Computed values

BeHg6Se5Te2 (space group R3m) was studied in r2SCAN, where its formation energy per atom equals -0.27 eV/atom.
Hf5CN4 (space group No. 87) (P = 6 GPa) was studied in r2SCAN, where its lowest zone-center optical phonon frequency (negative if imaginary) equals 124.5 1/cm.
Experiment gives CuRbC2 (P42/mmc) a volume of 25.13 Å³/atom (diffraction). Within HSE06, CuRbC2 (space group No. 131) is found to have a V/N of 25.9 Å³/atom.
Within WC, Cu2AgPt (space group No. 99) is found to have a density of states N(E) averaged over approximately EF ± 0.2 eV of 0.346 states/eV per atom and an avg. Fermi velocity vF of 8.034 10⁵ m/s.